1. Au2Mn in #139: HISS cell volume per atom 17.3 A^3/atom
2. Pb2TlRbCl6 in #146: r²SCAN cell volume per atom 34.2 A^3/atom
3. SnGeSi4 in #156, +1.6% uniaxial strain along [0001]: GFN1-xTB (tight binding) cell volume per atom 24.0 A^3/atom
4. ZrAuAl in Amm2: GGA-PBEsol (remark: doubtful: it relaxed to a cell whose proportions differ from the given one's by over 8%) cell volume per atom 18.1 A^3/atom
5. C4N6 in Cmce, at 4 GPa: r2SCAN+D3(BJ) cell volume per atom 11.3 A^3/atom [measured: C4N6 (Cmce) at ambient pressure: volume 14.21 Å³/atom (150 K, diffraction)]
6. BeCN2 in #119, at 5 GPa: GGA-PBEsol cell volume per atom 9.0 A^3/atom
7. Pb3SnRh2 in #224: r2SCAN-L cell volume per atom 24.0 A^3/atom
8. SnSe2 (tin diselenide) in #122, -1.5% uniaxial strain along [110]: PET-OMat-S (machine-learned potential) cell volume per atom 34.2 A^3/atom [measured: unstrained SnSe2 (P-3m1): volume 25.74 Å³/atom (diffraction)]
9. AuRb3I4 in #65: PET-OMat-S (machine-learned potential) (remark: doubtful: it relaxed to a cell whose proportions differ from the given one's by over 8%) cell volume per atom 55.5 A^3/atom
10. Sr4SSe3 in P4/mmm: PET-OMAD-S (machine-learned potential) cell volume per atom 29.0 A^3/atom
11. GaAl3N4 in Cm: PET-OMAD-S (machine-learned potential) cell volume per atom 10.7 A^3/atom
12. HfCaSb2 in #160: MS0 cell volume per atom 28.1 A^3/atom